When rhombohedral NaCa3F6 (R-3m, no. 166) is calculated with rev-vdW-DF2, the volume is 16 Å³ per atom. When LiNiN (Pmc21) is calculated with r²SCAN, the volume is 13 Å³ per atom. We ran r²SCAN on KNO3 (C2/c) and found that its volume is 16 Å³ per atom. Experiment gives KNO3 (R3m) a volume of 15.04 Å³/atom (123 K, diffraction). We ran r²SCAN on Li2In3 (I4/mmm) and found that its volume is 21 Å³ per atom. When L12 YPt3 is calculated with r²SCAN, the volume is 17 Å³ per atom. When it is measured, the volume is 16.93 Å³/atom (diffraction). When triclinic Na2Sr2PbO5 (P-1, no. 2) is calculated with r²SCAN, the volume is 15 Å³ per atom. We ran r²SCAN on Ca2ZnAl2Si (P-6m2) and found that its volume is 23 Å³ per atom. We ran HSE on tetragonal PtThO (P4/nmm, no. 129) and found that its volume is 18 Å³ per atom. We ran GGA-PBE on PtBeSi (Pnma) and found that its volume is 13 Å³ per atom. We ran r²SCAN+rVV10 on monoclinic CsSnBr2Cl (P2_1/c, no. 14) and found that its volume is 36 Å³ per atom. We ran r²SCAN on tetragonal Sr5Au2O8 (I4/mmm, no. 139) and found that its volume is 15 Å³ per atom. As measured, Sr5Au2O8 (F222) has a volume of 14.97 Å³/atom (diffraction). When tetragonal RbMgBr3 (P4/mbm, no. 127) is calculated with r²SCAN+rVV10, the volume is 29 Å³ per atom. When tetragonal CsAuF2 (P4/mmm, no. 123) is calculated with r²SCAN, the volume is 25 Å³ per atom. We ran r²SCAN on orthorhombic Y5In2As (Cmcm, no. 63) and found that its volume is 28 Å³ per atom. When rhombohedral GaSiS (R-3m, no. 166) is calculated with HSE, the volume is 23 Å³ per atom. We ran r²SCAN on tetragonal CaSmNiO4 (I4mm, no. 107) and found that its volume is 12 Å³ per atom.